At the Tersoff (force field) level, trigonal Ge<sub>5</sub>Si<sub>3</sub> (#156) (+3% biaxial strain in the (0001) plane) shows an energy relative to the unstrained cell of 22.25 meV/atom and a mean in-plane stress, positive in tension of 5.277 GPa.

At the rVV10 level, hexagonal Al<sub>2</sub>NP (#187) shows an elastic constant C44 of 12.66 GPa.

According to PBEsol, rhombohedral MgCdTe<sub>2</sub> (#160) has a volume of 34 Å³ per atom.

At the HSE06@PBE level, tetragonal barium acetylide (#139) shows a calculated smallest direct gap of 3.185 eV.

According to Stillinger-Weber (force field), rhombohedral Zn<sub>7</sub>S<sub>4</sub>Se<sub>3</sub> (#160) (+0.8% biaxial strain in the (0001) plane) has an energy relative to the unstrained cell of 1.128 meV/atom and a mean in-plane stress, positive in tension of 1.058 GPa.

According to PET-OMat-S+D3(BJ) (machine-learned potential), a sheet of Ga2TeSe (+1.5% uniaxial strain along a shortest lattice vector) has an energy relative to the unstrained cell of 1.381 meV/atom and a uniaxial stress, positive in tension of 0.886 N/m.

At the PBE+D3(BJ) level, 2H-gallium(II) sulfide shows a calculated smallest direct gap of 1.675 eV. Measurements on it find a smallest direct gap of 3.05 eV.

At the LDA level, h-boron nitride (#194) (+1% biaxial strain in the (0001) plane, other dimensions held) shows a calculated smallest direct gap of 3.248 eV. In experiments on BN (hexagonal (layered), P63/mmc), the smallest direct gap is 6.42 eV (film, 300 K, photocurrent excitation spectroscopy).

According to HSE06@PBE, monoclinic GeSn<sub>2</sub>N<sub>4</sub> (#6) has a calculated smallest direct gap of 1.342 eV.

According to LDA, α-tin(II) diphosphate (#14) (+3% biaxial strain in the (001) plane, other dimensions held) has a calculated smallest direct gap of 3.526 eV.

At the GW (G0W0@PBE) level, rhombohedral ScSb<sub>3</sub>Se<sub>3</sub>Te<sub>3</sub> (#160) (remark: doubtful: the step to a band edge, which was taken from another method's bands, may not hold here) shows a calculated band gap of 0.5 eV.

At the HSE06 level, hexagonal PbMgSSe (#187) shows a calculated band gap of 1.7 eV.

At the PBEsol level, rhombohedral lithium hexafluoroarsenate (#148) shows a lowest optical phonon at the zone centre (negative if imaginary) of 83.18 cm⁻¹, a mean electronic relative permittivity of 2.059, a long-wavelength refractive index (mean over directions) of 1.435 and a birefringence (extraordinary less ordinary index) of 0.002.

At the PBEsol level, SrPbTi2O6 (Imm2) shows a volume of 12 Å³ per atom.

At the PBEsol level, monoclinic GST-225 (#8) (+1% biaxial strain in the (001) plane) shows a longest distance from Ge to its first shell of neighbours of 3.180 Å and a strain normal to the (001) plane of -0.449 %.

According to PBE, TaNbO5 (Pmn21) (+1.5% biaxial strain in the (001) plane) has a calculated smallest direct gap of 3.041 eV.

At the rev-vdW-DF2 level, rhombohedral Ge<sub>2</sub>Sc<sub>2</sub>Te<sub>5</sub> (#160) (at 1.5 GPa) shows a change in volume of -4.212 %.

According to r2SCAN, rhombohedral PtAu (#166) (-1.6% biaxial strain in the (0001) plane) has a calculated band gap of 0.0 eV. Experiment gives unstrained Au0.5Pt0.5 (alloy) a band gap of 0 eV (metallic, no gap).

According to r2SCAN, orthorhombic Ge<sub>3</sub>Si<sub>11</sub> (#44) (+3% uniaxial strain along [100]) has a volume of 21 Å³ per atom.

According to PET-MAD-S 1.6+D3(BJ) (machine-learned potential), demicheleite-(Cl) (bismuth sulfide chloride) (#62) (+1% uniaxial strain along [010]) has a volume of 26 Å³ per atom. Experimentally, unstrained BiSCl (Pnma) has a volume of 25.33 Å³/atom (diffraction).

At the PBE level, orthorhombic Mn<sub>5</sub>FeSn<sub>2</sub> (#38) (+2.4% biaxial strain in the (010) plane) shows a net magnetic moment of 1.4 μB per atom.

According to PBE+D3(BJ), Sn4Se3S5 (Cm) (remark: doubtful) has a hole mass (harmonic mean over directions) of 1.054 m_e.

According to PET-OMAD-S (machine-learned potential), monoclinic Co<sub>3</sub>Sn<sub>3</sub>Si (#8) (+2% biaxial strain in the (001) plane, other dimensions held) has an energy relative to the unstrained cell of 10.82 meV/atom and a mean in-plane stress, positive in tension of 5.108 GPa.

According to PBE, hexagonal cadmium(II) sulfide (-0.8% biaxial strain in the (0001) plane) (remark: without LO-TO splitting) has a highest zone-center phonon frequency of 284 cm⁻¹. When CdS (F-43m) is measured, the highest zone-centre phonon is 246 cm⁻¹ (film, 4.1 nm, 100 K, in situ resonant Raman).

According to vdW-DF-cx, trigonal Sn<sub>3</sub>Si<sub>3</sub>C<sub>4</sub>Ge<sub>2</sub> (#156) (-1% uniaxial strain along [1-100]) has a density of states within about 0.4 eV of the Fermi level of 0.149 states/eV per atom.

At the PBEsol+D3(BJ) level, cubic Na<sub>3</sub>OCl (#221) (+1% biaxial strain in the (111) plane) shows a hole mass (harmonic mean over directions) of 1.643 m_e, an energy relative to the unstrained cell of 0.754 meV/atom and a mean in-plane stress, positive in tension of 0.728 GPa.

According to PBEsol, TiRu2Cu (P4/mmm) has a density of 9.762 g/cm³, a mean distance to the nearest neighbour of 2.578 Å, a lattice constant a of 3.063 Å, a lattice constant c of 5.683 Å and a mean distance from the Cu site to its 8 nearest neighbours of 2.566 Å.

According to PBEsol, rhombohedral ScGaO<sub>3</sub> (#161) (on the lattice of ScAlO3) has a mean electron effective mass of 0.61 electron masses.

At the PBEsol level, SrPbHf2O6 (Fm-3m) (on the lattice of SrCaHf2O6) (remark: doubtful) shows a hole mass (harmonic mean over directions) of 1.436 m_e.

At the PBE level, cubic SrVO<sub>3</sub> (#221) shows a volume of 11 Å³ per atom. Measurements on it find a volume of 11.33 Å³/atom (diffraction).

At the PBEsol level, tetragonal NaYGe<sub>2</sub>O<sub>6</sub> (#123) shows a lattice constant a of 3.724 Å, a lattice constant c of 7.536 Å, a density of 5.611 g/cm³, a mean distance to the nearest neighbour of 2.009 Å, a shortest distance from Na to its first shell of neighbours of 2.633 Å and a longest distance from Na to its first shell of neighbours of 2.804 Å.

At the SCAN level, tetragonal BaSrZr<sub>2</sub>O<sub>6</sub> (#123) (remark: doubtful) shows a hole mass (harmonic mean over directions) of 1.283 m_e.